Formula, Space group, System, Functional, Result, lab value
Rb3Mn2Sb2F13, C2/m, -, r2SCAN+U, average volume per atom 16.5 Å3/atom, -
Na₈K₂O₅, "I4/m, No. 87", -, r2SCAN, average volume per atom 15.4 Å3/atom, -
AlInN₂, "Pna2₁, No. 33", -, r2SCAN, net magnetic moment μ 0.00 μ_B/atom, -
Th₂YS₄, "P4/mmm, No. 123", -, r2SCAN, density 6.38 g/cm³; cohesive energy (E_coh) 6.14 eV/atom; electronic density of states at the Fermi level N(E_F) 0.35 per eV per atom, -
PdCaPo, "F4̄3m, No. 216", -, r2SCAN, E_form -1.04 eV/atom, -
LiLu2Sb3, P63/mmc, -, r2SCAN+rVV10, average volume per atom 26.6 Å3/atom, -
AlLi₅S₄, "P2₁/m, No. 11", -, r2SCAN, density 1.89 g/cm³; energy relative to competing phases 9 meV atom⁻¹; cohesive energy (E_coh) 3.82 eV/atom, -
Ca2AsI, R-3m, -, HSEsol, average volume per atom 30.1 Å3/atom, volume = 31.10 Å³/atom (diffraction)
calcium carbonate, "P6₃22, No. 182", -, "PET-MAD, harmonic (on a structure that the potential relaxed and DFT didn't)", "MLIP-predicted lowest ω_opt(Γ) (< 0 if imaginary) 112 cm-1; ML-potential frequency of the top Gamma-point phonon excluding the LO shift 1419 cm-1; minimum phonon frequency over cell-doubling q-points with a machine-learned interatomic potential (negative values denote imaginary frequencies) 52 cm-1; frequency of the most unstable phonon mode with a machine-learned interatomic potential (negative, or 0 if all modes are stable) 0 cm-1; upper limit of the phonon spectrum predicted by an ML potential 1548 cm-1; ⟨ω_ph⟩ (ML potential) 538 cm-1", "CaCO3 (Pnma): highest zone-centre phonon = 1575 cm⁻¹ (298 K, Raman spectroscopy)"
WICl₃, "C2/m, No. 12", -, HSEsol, computed VBM–CBM gap 1.04 eV, -
Rb₂VO₆As, "P2₁, No. 4", -, r2SCAN, E_form -2.10 eV/atom, -
yttrium monoaluminate perovskite, -, -, PBE, E_form -3.30 eV/atom, "formation enthalpy = -1813.4 kJ/mol (perovskite, 298 K)"
ZnCsAs, "P6₃/mmc, No. 194", -, r2SCAN+rVV10, density 5.03 g/cm³; energy relative to competing phases -74 meV atom⁻¹; cohesive energy (E_coh) 2.41 eV/atom, -
ZnCdB₂O₅, "Pc, No. 7", -, r2SCAN, average volume per atom 10.5 Å3/atom, -
BiPbO₄, "Cmmm, No. 65", -, r2SCAN, net magnetic moment μ 0.00 μ_B/atom, -
SrGeTeO₆, "P312, No. 149", -, HSE06, computed VBM–CBM gap 5.13 eV, -
Na₂MnSO₄F₂, "P1̄, No. 2", -, r2SCAN, largest site-resolved magnetic moment 4.17 μ_B; magnetization 0.00 T; E(lowest non-FM order) − E(FM) -9 meV per magnetic atom, -
Ge2AsTe, R-3m, -, r2SCAN+rVV10, average volume per atom 26.0 Å3/atom, -
ZnOs₆B₃, "P6̄m2, No. 187", -, PBE, E_form -0.10 eV/atom, -
BaCoBeAs2, I-4m2, -, PBE, density 5.99 g/cm³; energy relative to competing phases 96 meV atom⁻¹; cohesive energy (E_coh) 3.85 eV/atom; electronic density of states at the Fermi level N(E_F) 0.58 per eV per atom, -
SnFeY₂O₇, "C2/m, No. 12", -, r2SCAN+U, average volume per atom 12.1 Å3/atom, -
BeBaGe₂Te₆, "P1, No. 1", -, r2SCAN+rVV10, net magnetic moment μ 0.00 μ_B/atom, -
Mo₂Nb₂O₁₁, "Imm2, No. 44", -, HSE06, computed VBM–CBM gap 3.22 eV, -
Gd(OH)₃·H₂O, "P2₁, No. 4", compare: mixture, LDA against the same mixture, LDA energy relative to the mixture of competing phases 10 meV atom⁻¹, -
Co₃HfB₂, "P6/mmm, No. 191", -, r2SCAN, net magnetic moment μ 0.00 μ_B/atom, -
Rh₄LaTe, "P6̄m2, No. 187", -, r2SCAN, average volume per atom 18.9 Å3/atom, -
ZnEu₂H₄Br₂, "C2, No. 5", -, r2SCAN, largest site-resolved magnetic moment 6.74 μ_B; magnetization 1.02 T; E(lowest non-FM order) − E(FM) 1 meV per magnetic atom, -
AgRb₅Se₃, "P6₃/mmc, No. 194", -, r2SCAN, average volume per atom 43.8 Å3/atom, -
MnCuRb₂Br₆, "Pbam, No. 55", -, r2SCAN+rVV10, average volume per atom 28.3 Å3/atom, -
CdBaAs, "Cmcm, No. 63", -, r2SCAN, density 5.41 g/cm³; cohesive energy (E_coh) 2.74 eV/atom; electronic density of states at the Fermi level N(E_F) 0.571 per eV per atom, -
Ru₅Ta₃Ti₂, "R3̄m, No. 166", -, PBE, modulus of rigidity (G) 38.6 GPa; Young's modulus (Y) 110 GPa, -
VMnO₄, "P1̄, No. 2", -, r2SCAN+rVV10, average volume per atom 9.8 Å3/atom, -